{"formula": "Mn(SeO3)2", "sg": "P21/c", "xc": "r²SCAN+rVV10", "cell volume per atom [A^3/atom]": 13.5}
{"formula": "tetragonal CaIn2Te4", "sg": "No. 82", "xc": "r²SCAN+rVV10", "cell volume per atom [A^3/atom]": 36.3}
{"formula": "CsNaO", "sg": "R-3m", "xc": "rev-vdW-DF2", "cell volume per atom [A^3/atom]": 23.3}
{"formula": "triclinic PbCuF8", "sg": "No. 2", "xc": "DFT-PBE", "cell volume per atom [A^3/atom]": 16.5}
{"formula": "CsRb4F5", "sg": "C2/m", "xc": "DFT-r2SCAN", "cell volume per atom [A^3/atom]": 25.6}
{"formula": "trigonal GeAs", "sg": "No. 156", "xc": "r²SCAN+D4", "cell volume per atom [A^3/atom]": 23.0}
{"formula": "LaSiP3", "sg": "P1", "xc": "DFT-r2SCAN", "cell volume per atom [A^3/atom]": 21.8}
{"formula": "fluorite-type PtAl2", "xc": "DFT-PBE", "cell volume per atom [A^3/atom]": 17.5, "lab value": "volume = 17.20 Å³/atom (diffraction)"}
{"formula": "hexagonal ErCuGe", "sg": "No. 186", "xc": "DFT-PBE", "cell volume per atom [A^3/atom]": 18.6}
{"formula": "orthorhombic Yb2TiS4", "sg": "No. 65", "xc": "DFT-r2SCAN", "cell volume per atom [A^3/atom]": 22.6}
{"formula": "monoclinic K3BiO3", "sg": "No. 8", "case": "no spin", "xc": "DFT-r2SCAN", "cell volume per atom [A^3/atom]": 22.1}
{"formula": "tetragonal HfTaRh2", "sg": "No. 139", "xc": "DFT-PBE", "cell volume per atom [A^3/atom]": 16.7}
{"formula": "monoclinic CsMnO(TeO3)", "sg": "No. 12", "xc": "r²SCAN+U", "cell volume per atom [A^3/atom]": 18.5}
{"formula": "Lu7Ag6F27", "sg": "P-6", "xc": "DFT-HSE06", "cell volume per atom [A^3/atom]": 12.8}
{"formula": "monoclinic ThTi2O6", "sg": "No. 15", "xc": "DFT-r2SCAN", "cell volume per atom [A^3/atom]": 12.2, "lab value": "volume = 12.11 Å³/atom (diffraction)"}
{"formula": "orthorhombic NaLiMoO4", "sg": "No. 74", "xc": "DFT-r2SCAN", "cell volume per atom [A^3/atom]": 12.1}
{"formula": "Cd2CrVO6", "sg": "P21/c", "xc": "r²SCAN+U", "cell volume per atom [A^3/atom]": 10.5}
{"formula": "tetragonal RhIrPt", "sg": "No. 107", "xc": "DFT-r2SCAN", "cell volume per atom [A^3/atom]": 14.4}
{"formula": "CaFe2Ni3", "sg": "P6/mmm", "xc": "DFT-r2SCAN", "cell volume per atom [A^3/atom]": 14.2}
{"formula": "tetragonal MnB2O4", "sg": "No. 82", "xc": "DFT-HSE06", "cell volume per atom [A^3/atom]": 8.7}
{"formula": "orthorhombic P4S4", "sg": "No. 36", "xc": "r²SCAN+D4", "cell volume per atom [A^3/atom]": 25.9, "lab value": "P4S4 (C2/c): volume = 23.57 Å³/atom (diffraction)"}
{"formula": "Rb2SiP2", "sg": "Ibam", "xc": "HSEsol", "cell volume per atom [A^3/atom]": 28.9}
{"formula": "Na2CoO3", "sg": "Cmc21", "xc": "r²SCAN+U", "cell volume per atom [A^3/atom]": 14.0}
{"formula": "orthorhombic SrMgZn", "sg": "No. 62", "xc": "DFT-PBE", "cell volume per atom [A^3/atom]": 28.1}
{"formula": "rhombohedral NiFe2O4", "sg": "No. 160", "xc": "PBE+U", "cell volume per atom [A^3/atom]": 11.0}
{"formula": "hexagonal SrCrO4", "sg": "No. 180", "xc": "DFT-r2SCAN", "cell volume per atom [A^3/atom]": 18.4, "lab value": "SrCrO4 (P21/c): volume = 14.26 Å³/atom (diffraction)"}
{"formula": "cubic LiEuCdIn", "sg": "No. 216", "xc": "DFT-r2SCAN", "cell volume per atom [A^3/atom]": 23.5}
{"formula": "hexagonal CrRh", "sg": "No. 194", "xc": "DFT-r2SCAN", "cell volume per atom [A^3/atom]": 13.7}
{"formula": "tetragonal Cs2CuFeF6", "sg": "No. 139", "xc": "r²SCAN+U", "cell volume per atom [A^3/atom]": 17.1}
{"formula": "Th2Co15Zn2", "sg": "R-3m", "xc": "DFT-r2SCAN", "cell volume per atom [A^3/atom]": 13.2}
{"formula": "orthorhombic Cs2MnZnAs2", "sg": "No. 49", "xc": "r²SCAN+rVV10", "cell volume per atom [A^3/atom]": 27.9}
{"formula": "orthorhombic NbPd2", "sg": "No. 71", "xc": "DFT-r2SCAN", "cell volume per atom [A^3/atom]": 15.6}